First-principles data

Calculations on SnIn2ZnO6 (R3) with r2SCAN shifted to the HSE06 gap yield a refractive index at 589 nm (E ⊥ c) of 2.06 and a nc(589 nm) of 2.01.
Calculations on AcNaTe2O8 (I-4) with r2SCAN shifted to the HSE06 gap yield a refractive index at 589 nm (E ⊥ c) of 1.89 and a nc(589 nm) of 1.87.
Calculations on SnSrF6 (R-3) with r2SCAN shifted to the HSE06 gap yield a refractive index at 589 nm (E ⊥ c) of 1.50 and a nc(589 nm) of 1.53.
With r2SCAN shifted to the HSE06 gap, we obtain for SnAg3P7 (P21/m) a refractive index (589 nm, 50° from c) of 4.25, a refractive index n at 32° from [100] (λ = 589 nm) of 4.89 and a refractive index along the b axis at 589 nm of 5.69.
With r2SCAN shifted to the HSE06 gap, we obtain for Ga12SrO19 (P63mc) a refractive index at 589 nm (E ⊥ c) of 1.92 and a nc(589 nm) of 1.91.
Calculations on sanguite (CuKCl3) with r2SCAN+rVV10 shifted to the HSE06 gap yield a refractive index n at 8° from [100] (λ = 589 nm) of 1.75, a refractive index along the b axis at 589 nm of 1.82 and a RI at 589 nm (close to the ab-plane normal) of 2.15. Experimentally, it has a refractive index of 1.78 (at 589 nm, middle principal value).
With r2SCAN+U shifted to the HSE06 gap, we obtain for Li2CoFeO4 (C2/c) a refractive index (589 nm, 58° from c) of 2.27, a refractive index along the b axis at 589 nm of 2.29 and a refractive index n at 14° from [100] (λ = 589 nm) of 2.58.
With r2SCAN shifted to the HSE06 gap, we obtain for scheelite-type AgIO4 a refractive index at 589 nm (E ⊥ c) of 2.46 and a nc(589 nm) of 2.38.
Calculations on V2O3F3 (P1) with r2SCAN+U shifted to the HSE06 gap yield a refractive index for 589 nm light polarised at an angle of 58° to the b-axis of 2.01, a refractive index (589 nm, 56° from c) of 2.14 and a refractive index (589 nm, 34° from c) of 2.23.
With r2SCAN+rVV10 shifted to the HSE06 gap, we obtain for GaYPo2 (R-3m) a refractive index at 589 nm (E ⊥ c) of 4.84 and a nc(589 nm) of 4.82.
With r2SCAN shifted to the HSE06 gap, we obtain for Dy3CuSnS7 (P63) a refractive index at 589 nm (E ⊥ c) of 2.79 and a nc(589 nm) of 2.76.
Calculations on ScCo2RbCl8 (C2/m) with r2SCAN+U+rVV10 shifted to the HSE06 gap yield a refractive index along the b axis at 589 nm of 1.77, a refractive index n at 35° from [100] (λ = 589 nm) of 1.78 and a refractive index (589 nm, 25° from c) of 1.81.
Calculations on MgPb2SrCl8 (P2/m) with r2SCAN shifted to the HSE06 gap+SOC yield a refractive index (589 nm, 27° from c) of 1.93, a refractive index n at 27° from [100] (λ = 589 nm) of 1.95 and a refractive index along the b axis at 589 nm of 1.97.
With r2SCAN+rVV10 shifted to the HSE06 gap, we obtain for BiSmK2Se4 (P2/m) a RI at 589 nm (close to the ab-plane normal) of 2.65, a refractive index n at 5° from [100] (λ = 589 nm) of 2.97 and a refractive index along the b axis at 589 nm of 3.02.
With r2SCAN+U shifted to the HSE06 gap, we obtain for UAgF6 (P42/mcm) a refractive index at 589 nm (E ⊥ c) of 1.73 and a nc(589 nm) of 1.69.
Calculations on CsSb2O4(PO4) (C2/m) with r2SCAN shifted to the HSE06 gap yield a refractive index at 589 nm normal to the ab plane of 1.68, an index of refraction along a at a wavelength of 589 nm of 1.71 and a refractive index along the b axis at 589 nm of 1.71.
With r2SCAN shifted to the HSE06 gap, we obtain for SrGeS2 (Pm) a refractive index n at 51° from [100] (λ = 589 nm) of 2.69, a refractive index (589 nm, 35° from c) of 2.86 and a refractive index along the b axis at 589 nm of 3.72.
With r2SCAN+U+rVV10 shifted to the HSE06 gap, we obtain for IrCoKCl6 (C2) a nc(589 nm) of 1.84, an index of refraction along a at a wavelength of 589 nm of 1.90 and a refractive index along the b axis at 589 nm of 1.91.
Calculations on wurtzite-derived Mg2PN3 with r2SCAN shifted to the HSE06 gap yield an index of refraction along a at a wavelength of 589 nm of 2.00, a refractive index along the b axis at 589 nm of 1.98 and a nc(589 nm) of 1.99.
Calculations on ZnTiWO6 (P-31c) with r2SCAN shifted to the HSE06 gap yield a refractive index at 589 nm (E ⊥ c) of 2.47 and a nc(589 nm) of 2.27.
Calculations on AuCeBaSe2S (Cmcm) with r2SCAN+rVV10 shifted to the HSE06 gap yield an index of refraction along a at a wavelength of 589 nm of 2.63, a refractive index along the b axis at 589 nm of 2.56 and a nc(589 nm) of 2.61.
With r2SCAN+rVV10 shifted to the HSE06 gap, we obtain for AgLa2CsS4 (Cmcm) an index of refraction along a at a wavelength of 589 nm of 2.49, a refractive index along the b axis at 589 nm of 2.41 and a nc(589 nm) of 2.50.
Calculations on CsNaSiH6 (P312) with r2SCAN shifted to the HSE06 gap yield a refractive index at 589 nm (E ⊥ c) of 1.68 and a nc(589 nm) of 1.71.
Calculations on C10H13N5O4 (P21) with r2SCAN+rVV10 shifted to the HSE06 gap yield a refractive index n at 5° from [100] (λ = 589 nm) of 1.62, a refractive index along the b axis at 589 nm of 1.68 and a RI at 589 nm (close to the ab-plane normal) of 1.86.
Calculations on CsNa2NpO5 (Immm) with r2SCAN shifted to the HSE06 gap yield an index of refraction along a at a wavelength of 589 nm of 1.94, a refractive index along the b axis at 589 nm of 1.97 and a nc(589 nm) of 1.97.
With r2SCAN+rVV10 shifted to the HSE06 gap, we obtain for SmKSe4 (P4/nbm) a refractive index at 589 nm (E ⊥ c) of 3.14 and a nc(589 nm) of 2.38.
With r2SCAN shifted to the HSE06 gap, we obtain for CuEuLaO4 (I4mm) a refractive index at 589 nm (E ⊥ c) of 2.60 and a nc(589 nm) of 2.09.
With r2SCAN+U shifted to the HSE06 gap, we obtain for MnCoLi4O6 (C2) a refractive index (589 nm, 4° from c) of 2.31, a refractive index at 589 nm nearly parallel to a* of 2.54 and a refractive index along the b axis at 589 nm of 2.58.
With r2SCAN+rVV10 shifted to the HSE06 gap, we obtain for C9H6Cl4N4O2 (P-1) a refractive index for 589 nm light polarised at an angle of 10° to the b-axis of 1.44, a RI at 589 nm (close to the ab-plane normal) of 1.83 and a refractive index n at 13° from [100] (λ = 589 nm) of 2.05.
With r2SCAN+rVV10 shifted to the HSE06 gap, we obtain for C9H19B10N (P-1) a refractive index for 589 nm light polarised at an angle of 47° to the b-axis of 1.72, a refractive index (589 nm, 47° from c) of 1.85 and a refractive index for 589 nm light polarised at an angle of 43° to the b-axis of 1.90.
Calculations on SnSrO3 (C2/c) with r2SCAN shifted to the HSE06 gap yield an index of refraction along a at a wavelength of 589 nm of 1.85, a refractive index along the b axis at 589 nm of 1.87 and a refractive index at 589 nm normal to the ab plane of 1.88.
Calculations on Cs4Re6Se13 (C2/c) with r2SCAN+rVV10 shifted to the HSE06 gap yield a refractive index along the b axis at 589 nm of 3.09, an index of refraction along a at a wavelength of 589 nm of 3.12 and a refractive index at 589 nm normal to the ab plane of 3.24.